Simulation summary

1. Ta2W2O11 in R-3m, sheet, 2 layers: HSE06+D3(BJ) computed smallest direct gap 4.349 eV
2. ZrNb2N in P4/nmm, (100) facet, 6.6 Å film: MS0 density of states within about 0.2 eV of the Fermi level 0.922 states/eV per atom
3. LaZnC in C2/m, copper substituting for zinc, 1 in 8: optB88-vdW density of states within about 0.4 eV of the Fermi level 0.706 states/eV per atom
4. 4Hb-TaSe2 in P63/mmc: rVV10 density of states within about 0.4 eV of the Fermi level 0.584 states/eV per atom
5. Ti10NiSnSb4 in C2, neutral vacancy on the titanium sublattice (6-fold site), 32-atom cell: optPBE-vdW density of states within about 0.4 eV of the Fermi level 1.187 states/eV per atom
6. InSnVBr6 in P312: r2SCAN+D3(BJ)-ATM largest spin moment on one atom 2.296 μB
7. Ag2SiAs2 in I-42d, (110) facet, 7.2 Å film: DFT (LDA) electron affinity 4.2 eV
8. pyrite-type MgO2, beryllium substituting for oxygen, 6.25% Be: DFT-r2SCAN computed widest gap near the Fermi level 2.471 eV, computed gap between filled and empty levels 2.471 eV; vs observed: MgO2 (Pa-3): optical gap 4.41 eV (nanostructure, UV-Vis absorption)
9. α-TeO2: DFT-r2SCAN computed band gap 3.4 eV; vs observed: optical gap 3.75 eV (α)
10. ZrMoN2 in R-3, scandium substituting for zirconium (site 2 of 2), 1 in 12: r2SCAN+SOC density of states within about 0.4 eV of the Fermi level 0.307 states/eV per atom
11. ZrIn2, (001) film, about 14 Å thick: HISS work function 3.9 eV
12. CuClI in P-1, (010) surface, 11.7 Å film: HSEsol (remark: doubtful: the run may have ended in a false, metastable or unconverged electronic or spin state) computed band gap 0.0 eV
13. Fe2O3 in R-3c, antimony substituting for iron, 1 in 16: DFT-PBEsol density of states within about 0.4 eV of the Fermi level 0.728 states/eV per atom, spin polarisation near the Fermi level -61.40 %, net spin moment of the cell 16.97 μB, largest spin moment on one atom 3.240 μB
14. Y2Cu2Ga in C2/c, (010) surface, 5.4 Å film: DFT (LDA) density of states within about 0.2 eV of the Fermi level 0.968 states/eV per atom
15. BaHfS3 in Pnma, (001) surface, 10.4 Å film: DFT-PBEsol (remark: doubtful: the cells may differ in a second way, such as a distortion that only some of them made, so their differences needn't come from the stated change) ionization energy 5.8 eV
16. La2AgZn4Ge3 in C222: optB88-vdW density of states within about 0.4 eV of the Fermi level 0.316 states/eV per atom
17. Mg3La4Co2 in P2/m: PBEsol+DMFT largest lasting moment of a d shell in the paramagnet 0.133 μB, largest instantaneous moment of a d shell 1.416 μB, mass enhancement of the quasiparticles 1.085
18. Y2ZrAs3 in I4/mmm, (001) facet, 16.8 Å film: DFT-PBEsol work function 3.4 eV
19. ZrMoN in P4/nmm, (100) surface, 6.4 Å film: SCAN+rVV10 (remark: doubtful: it includes the strain energy of another functional's geometry) surface energy 3.4 J/m2
20. V9Mo2 in C2/m, (110) facet, 7.9 Å film: DFT-r2SCAN density of states within about 0.2 eV of the Fermi level 1.224 states/eV per atom
21. thortveitite (Sc2Si2O7) in C2/m, Re substituting for Sc, 1 in 8: DFT-r2SCAN (remark: doubtful: two programs disagree under PBEsol) largest spin moment on one atom 1.262 μB
22. In2GaAl3Sb6 in Pmm2, germanium substituting for aluminum (site 1 of 2), 1 in 6: DFT-PBEsol computed gap between filled and empty levels 0.000 eV
23. AgCuHgSnS4 in I-4, Mn substituting for Cu, 1 in 8: r2SCAN+rVV10 (remark: doubtful: the moment doesn't fit the electron count, so bands are partly filled on this k-mesh) net spin moment of the cell 4.75 μB, largest spin moment on one atom 4.269 μB
24. Ba2Mn2As2O in C2/m, neutral interstitial hydrogen, 28-atom cell: DFT-r2SCAN net spin moment of the cell 1 μB, largest spin moment on one atom 3.819 μB
25. Ca3N in P6_3/mcm, neutral vacancy on the nitrogen sublattice, 24-atom cell: DFT (LDA) density of states within about 0.4 eV of the Fermi level 0.705 states/eV per atom
26. HgZn2S3 in P2_1, bismuth substituting for mercury, 1 in 4: DFT-PBEsol substitution energy 1.1 eV
27. HgGa2Se2, (010) film, about 9 Å thick ({11-20} on the underlying hexagonal axes), with Te for the outermost Se: WC computed band gap 0.5 eV
28. CsPd2F5 in C2/c, neutral vacancy on the fluorine sublattice (site 2 of 2), 32-atom cell: DFT-r2SCAN mean outward shift of the defect site's first shell of neighbours -0.450 Å, largest shift of a host atom 1.220 Å
29. Nb3WMo8 in Immm, (001) surface, 14.2 Å film: MACE-MPA-0 (machine-learned potential) surface energy 3.5 J/m2
30. TiAl3-type Pd3In, tungsten substituting for palladium (site 2 of 2), 1 in 24: DFT (LDA) density of states within about 0.4 eV of the Fermi level 0.548 states/eV per atom
31. Sr2MgPd3Ge4 in P-4m2: DFT-r2SCAN density of states within about 0.4 eV of the Fermi level 0.455 states/eV per atom
32. ZrCuGa in F-43m, scandium substituting for zirconium, 1 in 8: DFT-r2SCAN substitution energy 0.3 eV